Q: What does HSE06 give for Mo2ZnC (R-3m)?
A: The density of states N(E) averaged over approximately E_F ± 0.2 eV is 0.506 states/eV per atom and the ⟨v_F⟩ is 5.188 10⁵ m/s.

Task: estimate the PBEsol result for CdSb2O6 (P-31m).
Answer: calculated electronic band gap 1.51 eV
Experiment gives CdSb2O6 (P-31m) an optical gap of 3.48 eV (at an unstated temperature, from a diffuse-reflectance Tauc plot, on a powder).

Q: What does r²SCAN0 give for vacancy-ordered double perovskite Rb2SeBr6 (Fm-3m) (at 2 GPa)?
A: The calculated electronic band gap is 3.11 eV.

Task: estimate the HSEsol result for HfNi₂Ru₄Zn (Amm2, orthorhombic).
Answer: calculated electronic band gap 0.00 eV

Task: estimate the HSE06 result for MoAsP (Pca2₁, orthorhombic) (ε_biax = -1% in the (001) plane).
Answer: density of states N(E) averaged over approximately E_F ± 0.4 eV 0.129 states/eV per atom, E_strain 3.631 meV per atom and average in-plane stress (tensile positive) -3.839 GPa

Q: What does HSE06+D3(BJ) give for C₁₄H₁₆Ag₂N₆O₈ (P1̄, triclinic) (pressurized to 4 GPa)?
A: The calculated electronic band gap is 3.91 eV.

Task: estimate the vdW-DF3-opt1 result for mu-Ta₇Ni₆.
Answer: density of states N(E) averaged over approximately E_F ± 0.4 eV 0.938 states/eV per atom

Task: estimate the HSE06 result for LuZnPO (R-3m) (+1.2% uniaxial strain along [0001]).
Answer: mean atomic volume 16.1 Å^3/atom

Task: estimate the PBEsol result for ScOCl (Pmmn, orthorhombic) (remark: doubtful).
Answer: hole conductivity effective mass (directional harmonic mean) 0.887 m₀

Task: estimate the MACE-MPA-0 (machine-learned potential) result for IrIn₂ (Fddd, orthorhombic).
Answer: mean atomic volume 20.5 Å^3/atom

Q: What does PBEsol give for Mg₂HgZnS₄ (Cm, monoclinic) (+3% equibiaxial strain in (010), other strain components zero)?
A: The optical transition energy (median) is 5.505 eV, the E_strain is 16.22 meV per atom and the average in-plane stress (tensile positive) is 3.833 GPa.

Q: What does PBEsol give for PdPt4Ni3 (I4/mmm) (+1% biaxial strain in the (110) plane)?
A: The out-of-plane strain ε_⊥ for the (110) orientation is -0.841 %.

Task: estimate the r2SCAN result for Mn₂PtAl₃ (Pmmm, orthorhombic) (↑↓↑↓ spin order) (remark: doubtful: it relaxed to a cell whose proportions differ from the given one's by over 8%).
Answer: calculated electronic band gap 0.00 eV

Task: estimate the vdW-DF3-opt2 result for TiS (P-6m2) (at 8 GPa).
Answer: mean atomic volume 13.9 Å^3/atom
In experiments on TiS (R-3m) at ambient pressure, the volume is 14.86 Å³/atom (diffraction).

Q: What does PBEsol give for Ni2GeO4 (Fd-3m)?
A: The formation energy from the elements is -1.12 eV atom⁻¹.

Task: estimate the PBEsol result for InSc₂Ni (P4/mmm, tetragonal).
Answer: density of states N(E) averaged over approximately E_F ± 0.2 eV 0.614 states/eV per atom and ⟨v_F⟩ 4.318 10⁵ m/s

Q: What does PBEsol+DMFT give for Fe6Co (R-3m) (at 4.5 GPa)?
A: The largest lasting magnetic moment of any d shell in the paramagnetic regime is 1.810 μ_B and the largest instantaneous d-shell magnetic moment is 2.353 μ_B.

Q: What does PET-OMAD-S+D3(BJ) (machine-learned potential) give for La₂SiBr₂ (R3̄m, rhombohedral)?
A: The elastic stiffness coefficient c11 is 36.36 GPa, the elastic stiffness coefficient c12 is 26.35 GPa, the elastic stiffness coefficient c13 is 22.57 GPa, the elastic stiffness coefficient c33 is 31.82 GPa and the elastic stiffness coefficient c44 is 7.81 GPa.

Task: estimate the PBE0 result for K₂HgSiTe₄ (I4̄2m, tetragonal).
Answer: mean atomic volume 33.8 Å^3/atom

Q: What does PBEsol give for Cs₂AuAs (Cmcm, orthorhombic)?
A: The calculated minimum direct band gap is 0.871 eV.

Q: What does PET-MAD-S 1.6 (machine-learned potential) give for Hf₂Ti₂NbN₅ (R3̄m, rhombohedral) (ε_biax = -1.2% in the (0001) plane)?
A: The mean atomic volume is 10.5 Å^3/atom.

Q: What does PBEsol+D3(BJ) give for Al₈Pb (I4/mmm, tetragonal)?
A: The density of states N(E) averaged over approximately E_F ± 0.2 eV is 0.407 states/eV per atom.

Task: estimate the PBEsol result for Mo₃Ru₄Zn (R3̄m, rhombohedral) (remark: doubtful: the cell is unstable against strain in DFT).
Answer: elastic stiffness coefficient c11 408.9 GPa, elastic stiffness coefficient c12 264.8 GPa, elastic stiffness coefficient c13 181.4 GPa, elastic stiffness coefficient c33 454.0 GPa and elastic stiffness coefficient c44 -73.01 GPa

Q: What does PET-OMAD-S (machine-learned potential) give for Mg₃BeZn₂S₆ (Cm, monoclinic)?
A: The bulk elastic modulus is 66 GPa.

Q: What does r2SCAN give for USn₃ (P4/mmm, tetragonal) (+4.5% equibiaxial strain in (110), other strain components zero)?
A: The net spin moment is 0.00 Bohr magnetons per atom.

Task: estimate the PBEsol+DMFT result for BaVAs₂O₈ (C2/m, monoclinic) (pressurized to 15 GPa).
Answer: largest lasting magnetic moment of any d shell in the paramagnetic regime 0.979 μ_B and largest instantaneous d-shell magnetic moment 1.530 μ_B

Task: estimate the sX-LDA result for LuAlH₆ (R3̄m, rhombohedral).
Answer: calculated electronic band gap 2.59 eV

Task: estimate the HSE06 result for Ni₂CuIn₅ (Imm2, orthorhombic) (pressurized to 12 GPa).
Answer: calculated electronic band gap 0.00 eV

Q: What does PBEsol give for MnFeCo₃Ni₂Pd (P1̄, triclinic)?
A: The density of states N(E) averaged over approximately E_F ± 0.4 eV is 1.160 states/eV per atom, the spin polarization ratio near the Fermi energy is -20.43 % and the maximum atom-resolved spin moment is 2.858 μ_B.

Task: estimate the LDA (VWN) result for Mg2HfGa (P4/mmm).
Answer: density of states N(E) averaged over approximately E_F ± 0.2 eV 0.432 states/eV per atom and ⟨v_F⟩ 5.137 10⁵ m/s

Task: estimate the r2SCAN result for Sr₂SnSb₂ (Immm, orthorhombic).
Answer: density of states N(E) averaged over approximately E_F ± 0.2 eV 0.332 states/eV per atom

Task: estimate the r2SCAN result for InAl5P2As4 (P3m1) (at 1 GPa).
Answer: hole conductivity effective mass (directional harmonic mean) 0.314 m₀